crystal, space group, system, method, volume [Å³/atom], experimental value
Y₅GeTe₄, "I4/m, tetragonal", -, r2SCAN+rVV10, 28, -
Al5Ge, Cmmm, -, r2SCAN, 16, -
erbium sulfide Er₃S₄, "Cmmm, orthorhombic", -, r2SCAN, 23, -
intermetallic TaPd₈, "I4/mmm, tetragonal", -, r2SCAN, 15, -
BiSb₇F₄₀, "P-1, triclinic", -, rev-vdW-DF2, 15, -
hafnium niobium carbide HfNb₂C₂, "R-3m, rhombohedral", -, r2SCAN, 13, -
cesium copper oxide CsCuO, "Cmcm, orthorhombic", -, HSE06, 27, volume = 25.60 Å³/atom (diffraction)
Cu₈Cd₄Sn₃RuTe₈Se₈, "Imm2, orthorhombic", -, r2SCAN+rVV10, 26, -
intermetallic MnCo₅Ga₂, "R-3m, rhombohedral", -, r2SCAN, 12, -
Ni2AuAl, P4/mmm, -, r2SCAN, 13, -
NbMo, Pm-3m, no spin, r2SCAN, 17, -
CuMg2InS4, Pmn21, -, r2SCAN, 22, -
Pt3Cd, Cmmm, -, r2SCAN, 16, -
intermetallic YMg₂Pd₅, "I4/mmm, tetragonal", -, r2SCAN, 16, -
Mg2CdZn2S5, I-4m2, -, r2SCAN, 22, -
intermetallic La₂Ni₂Cd, "Cmmm, orthorhombic", -, r2SCAN, 23, -